| Compound | Symmetry | System | Method | Remark | Result | lab value |
|---|---|---|---|---|---|---|
| CuAu-ordered Ga₂PAs | P4̄m2, tetragonal | - | GW (G0W0@PBE) | - | calculated energy band gap 1.67 eV | Ga2PAs (alloy, F-43m): band gap = 2.0 eV (300 K) |
| trigonal CaMg₂As₂ | P3̄m1, trigonal | - | MACE-MPA-0+D3(BJ) (machine-learned potential) | - | formation enthalpy -0.97 eV atom⁻¹ | - |
| orthorhombic NbTiO₄ | Cmmm, orthorhombic | - | DFT-PBE | - | volume per atom 11.3 Å3/atom | - |
| cubic KLaSnRuO₆ | F4̄3m, cubic | - | MACE-MPA-0 (machine-learned potential) | - | formation enthalpy -1.92 eV atom⁻¹ | - |
| tetragonal WGeSi | I4mm, tetragonal | - | revPBE | doubtful: it includes the strain energy of another functional's geometry | formation enthalpy -0.03 eV atom⁻¹ | - |
| CdZnS2 | P3m1 | +4.5% biaxial strain in the (11-20) plane | GLLB-SC | - | calculated energy band gap 2.05 eV | - |
| NiI₂ | - | freestanding sheet | revPBE | - | calculated energy band gap 0.39 eV | - |
| cubic Ca₂OsH₆ | Fm3̄m, cubic | at the lattice parameters of Sr₂OsH₆ | DFT-PBEsol | - | average nearest-neighbor distance ⟨d_NN⟩ 1.940 Å; Ca-site bond length averaged over the 12 nearest neighbours 2.675 Å | - |
| SnSi5Ge6 | P3m1 | +1.5% biaxial strain in the (0001) plane | DFT-r2SCAN | - | unit cell dimension a 4.031 Å; c lattice constant 19.68 Å; density 4.166 g cm⁻³; average nearest-neighbor distance ⟨d_NN⟩ 2.433 Å; shortest Sn nearest-neighbour distance 2.556 Å; longest Sn–X distance (X = first-shell neighbor) 2.645 Å | - |
| orthorhombic Cu₂ZnTiS₄ | Pmn2₁, orthorhombic | - | DFT-r2SCAN | - | directionally averaged hole effective mass (harmonic mean) 0.938 m_0; relative total energy (I4̄2m phase taken as zero) 3.34 meV atom⁻¹ | - |
| orthorhombic Cd₂ZnTe₃ | Imm2, orthorhombic | (010) in-plane biaxial strain of -3% | PET-MAD-S 1.6 (machine-learned potential) | - | volume per atom 31.7 Å3/atom | - |
| rhombohedral Sb₂Se₂Te | R3̄m, rhombohedral | (0001) in-plane biaxial strain of -1% | PBE+D3(BJ) | - | out-of-plane strain normal to (0001) 1.079 % | - |